Task: estimate the MACE-MPA-0 (machine-learned potential) result for hexagonal RuY [P63/mmc, hexagonal].
Answer: softest optical mode frequency at q = 0 (negative if unstable) 70.85 cm⁻¹

Task: estimate the DFT (r2SCAN) result for rhombohedral Ga7N3Sb4 [R3, rhombohedral] (remark: without LO-TO splitting).
Answer: top zone-centre optical mode 507 cm⁻¹

Q: What does HISS give for rhombohedral B2Ga2P3Sb [R3m, rhombohedral]?
A: The calculated E_g is 1.54 eV.

Task: estimate the hybrid DFT (HSE06) result for tetragonal Al2TaZn [P4/mmm, tetragonal] (remark: doubtful: it includes the strain energy of another functional's geometry).
Answer: heat of formation -0.20 eV/atom

Q: What does r²SCAN+SOC give for tetragonal CaSe6Sr [P-4, tetragonal]?
A: The cell volume per atom is 25.3 Å³ per atom.

Q: What does rVV10 give for PtS2Cl2 [C2/m] (+2.4% uniaxial strain along [010])?
A: The E_strained − E_unstrained is 3.531 meV atom⁻¹ and the tension-positive uniaxial stress is 2.208 GPa.

Q: What does DFT (PBEsol) give for chalcostibite copper antimony disulfide (at 6 GPa)?
A: The calculated E_g is 0.53 eV.
Experimentally, CuSbS2 (Pnma) at ambient pressure has a band gap of 1.4 eV (powder, diffuse reflectance).

Q: What does PET-OMat-S (machine-learned potential) give for triclinic As8MgSn4Zn3 [P1, triclinic] (remark: without LO-TO splitting)?
A: The top zone-centre optical mode is 289 cm⁻¹.